Formula	Space group	Case	Method	Remark	Result	measured
Rb$_{2}$FeBr$_{4}$	I4/mmm	-	DFT (r2SCAN)	not the ground state	crystal density 3.834 g/cc; average nearest-neighbor distance ⟨d$_{NN}$⟩ 2.860 angstrom; unit cell dimension a 5.324 angstrom; c lattice constant 16.70 angstrom; average of the 6 shortest interatomic distances from the Fe site 2.639 angstrom	-
InGa4AlP6	P3m1	-	hybrid DFT (HSE06)	-	lowest ω$_{opt}$(Γ) (< 0 if imaginary) 46.61 1/cm	-
3R-TaS$_{2}$	R3m	-	optB88-vdW	-	average volume per atom 20 Å^3/atom	TaS2 (Fmm2): volume 35.06 Å³/atom (diffraction)
TaVNi$_{6}$	Cmmm	uniaxially strained by +3% along [100]	optB88-vdW	-	density of states N(E) averaged over approximately E$_{F}$ ± 0.2 eV 0.577 states/eV per atom	-